Calculated properties

With DFT-PBEsol, we obtain for NiPdSi (F-43m) (with the lattice vectors of PtPdSi) a calculated bandgap energy of 0.00 eV. With PBE+D3(BJ), we obtain for NbWO4 (P-6m2) (+1% biaxial strain in the (0001) plane) a calculated bandgap energy of 0.00 eV. Calculations on BiSbSe3 (Cc) (+2% isotropic strain within the (100) plane) with HSE06@PBE yield a calculated bandgap energy of 1.19 eV. With DFT-PBEsol, we obtain for TiW (R3) a calculated bandgap energy of 0.00 eV. With r²SCAN+D3(BJ), we obtain for CuC5N3H4S (P21) (-1% isotropic strain within the (001) plane) a calculated bandgap energy of 1.49 eV. Experimentally, Mo0.5W0.5Se2 (monolayer, P63/mmc) has an optical gap of 1.63 eV (monolayer, 12 K, photoluminescence). With GW (G0W0@PBE), we obtain for WMoSe4 (P-6m2) (biaxially strained by +3.6% in the (0001) plane, cell otherwise fixed) a calculated bandgap energy of 1.00 eV. Calculations on GeSi4C5 (R3m) (with the lattice vectors of SnSi4C5) with PW91 yield a calculated bandgap energy of 1.96 eV. With PBE+D3(BJ), we obtain for AlCl3 (C2/m) (uniaxially strained by -0.5% along [010]) a calculated bandgap energy of 5.14 eV. Calculations on an atomically thin sheet of Hf3TaS6Se2 (+1.5% in-plane biaxial strain) with DFT-PBEsol yield a calculated bandgap energy of 0.00 eV. Calculations on Au2PTe3I2 (Pm) (-1% isotropic strain within the (001) plane) with DFT-PBE yield a calculated bandgap energy of 0.00 eV. Calculations on Mo4S5Se3 (P3m1) with GFN1-xTB (tight binding) (remark: doubtful: it relaxed to a cell whose proportions differ from the given one's by over 8%) yield a calculated bandgap energy of 0.44 eV. Calculations on LiNbO2 (P63/mmc) (+0.5% biaxial strain in the (0001) plane) with HSE06@PBE yield a calculated bandgap energy of 2.33 eV.